Computed values

Al$_2$GaP$_3$ (C222) by GFN1-xTB (tight binding) → volume 21.8 A^3/atom
fluorite-type BaCl$_2$ by PBE+D3(BJ) → volume 32.5 A^3/atom [measured: volume 32.95 Å³/atom (diffraction)]